First-principles data

Task: estimate the r2SCAN meta-GGA result for ZnMg3O4 (P4/mmm) (uniaxial [100] strain of -4.5%).
Answer: lattice constant c 8.556 Å, density 4.593 g/cm³, mean distance to the nearest neighbour 2.069 Å, shortest distance from O to its first shell of neighbours 2.069 Å, longest distance from O to its first shell of neighbours 2.170 Å and mean transverse strain 1.018 %

Q: What does WC give for VBaF6 (R-3m) (remark: doubtful: it includes the strain energy of another functional's geometry)?
A: The formation energy is -3.26 eV per atom.

Q: What does rVV10 give for C4Te6 (P2_1/c)?
A: The density is 4.912 g/cm³, the mean distance to the nearest neighbour is 1.936 Å, the lattice constant c is 11.39 Å and the mean distance from the Te site to its first shell of neighbours is 2.108 Å.

Q: What does mBEEF give for Zr2Hf4Mg3 (P-1)?
A: The volume is 22.3 Å³ per atom.

Q: What does LDA (VWN) give for GaCuSe2 (P3m1)?
A: The density of states within about 0.2 eV of the Fermi level is 0.184 states/eV per atom.

Q: What does SCAN give for Al2AsSb (P4/nmm) (remark: doubtful)?
A: The density of states within about 0.2 eV of the Fermi level is 0.364 states/eV per atom.

Task: estimate the DFT (PBEsol) result for PdNbGe (P6_3/mmc) (remark: without LO-TO splitting).
Answer: highest zone-center phonon 249 cm⁻¹

Q: What does DFT (PBEsol) give for AlB3As4 (R3m) (on the lattice of AlB3P4)?
A: The lowest optical phonon at the zone centre (negative if imaginary) is 30.13 cm⁻¹.

Task: estimate the r²SCAN+rVV10 result for ReNCl4 (I4) (at 4 GPa).
Answer: lattice constant a 7.732 Å, lattice constant c 3.925 Å, density 4.841 g/cm³, mean distance to the nearest neighbour 2.075 Å, shortest distance from Re to its first shell of neighbours 1.670 Å and longest distance from Re to its first shell of neighbours 1.670 Å
When ReNCl4 (I4) at ambient pressure is measured, a = 8.267, c = 4.051 Å (crystal structure determination).

Task: estimate the SevenNet-l3i5 (machine-learned potential) result for WV4Ti (F-43m).
Answer: lowest optical phonon at the zone centre (negative if imaginary) 105.4 cm⁻¹

Task: estimate the DFT (PBEsol) result for Sn2PbSiO8 (Cmm2).
Answer: lowest optical phonon at the zone centre (negative if imaginary) 82.47 cm⁻¹, mean lattice thermal conductivity at 300 K 13.09 W/(m K) and mean lattice thermal conductivity at 300 K with a single isotope of each element 13.27 W/(m K)

Task: estimate the r2SCAN meta-GGA result for CdK2GeS4 (C2).
Answer: density 3.014 g/cm³, mean distance to the nearest neighbour 2.502 Å, lattice constant a 9.846 Å, lattice constant b 8.392 Å, lattice constant c 7.168 Å and β of the conventional cell 133.2 °

Task: estimate the HISS result for YTeF (Cmcm).
Answer: hole mass (harmonic mean over directions) 0.426 m_e, shear modulus (Hill average) 24.46 GPa, Young's modulus (Hill average) 62.92 GPa, highest zone-centre vibration of the computed cell 436.6 cm⁻¹, Poisson's ratio (Hill average) 0.286 and longitudinal speed of sound in a polycrystal 3.943 km/s

Q: What does DFT (PBEsol) give for InZn2NO2 (Cmc2_1)?
A: The lowest optical phonon at the zone centre (negative if imaginary) is 85.43 cm⁻¹, the mean lattice thermal conductivity at 300 K is 22.79 W/(m K) and the mean lattice thermal conductivity at 300 K with a single isotope of each element is 23.89 W/(m K).

Task: estimate the DFT (PBEsol) result for NaScS2 (R-3m).
Answer: volume 24.2 Å³ per atom

Q: What does r2SCAN meta-GGA give for CuPO2 (I-42d)?
A: The computed band gap is 0.00 eV.

Task: estimate the DFT (PBEsol) result for In2BiSbSe4 (P2/m) (-0.8% biaxial strain in the (001) plane).
Answer: volume 26.5 Å³ per atom

Q: What does PET-MAD-S 1.6 (machine-learned potential) give for fergusonite TaLuO4 (C2/c)?
A: The volume is 11.8 Å³ per atom.
Measurements on TaLuO4 (P2/c) find a volume of 11.92 Å³/atom (diffraction).

Q: What does MACE-MPA-0+D3(BJ) (machine-learned potential) give for CdCu2SiTe3S (Cm)?
A: The shear modulus (Hill average) is 17.61 GPa, the Young's modulus (Hill average) is 47.81 GPa, the highest zone-centre vibration of the computed cell is 404.3 cm⁻¹, the energy of mixing from Cu2CdSiS4 and Cu2CdSiTe4 in the I-42m structure is 22.82 meV/atom, the Poisson's ratio (Hill average) is 0.357 and the longitudinal speed of sound in a polycrystal is 3.765 km/s.

Q: What does r2SCAN meta-GGA give for Sc2GaAl2N5 (R3m)?
A: The volume is 9.7 Å³ per atom.

Q: What does MS1 give for InSc4N5 (I4/m)?
A: The volume is 11.8 Å³ per atom.

Task: estimate the PET-MAD-S 1.6+D3(BJ) (machine-learned potential) result for AlGaTe2Se (Cc).
Answer: highest zone-centre vibration of the computed cell 392.2 cm⁻¹ and energy of mixing from GaAlSe3 and GaAlTe3 in the Cc structure 3.056 meV/atom

Task: estimate the GLLB-SC result for Ga2AlSb3 (I-4m2).
Answer: computed band gap 0.79 eV

Task: estimate the r2SCAN meta-GGA result for Al4InP4As (R3m) (uniaxial [1-100] strain of -2%).
Answer: lowest optical phonon at the zone centre (negative if imaginary) 50.60 cm⁻¹, mean electronic relative permittivity 7.860 and long-wavelength refractive index (mean over directions) 2.804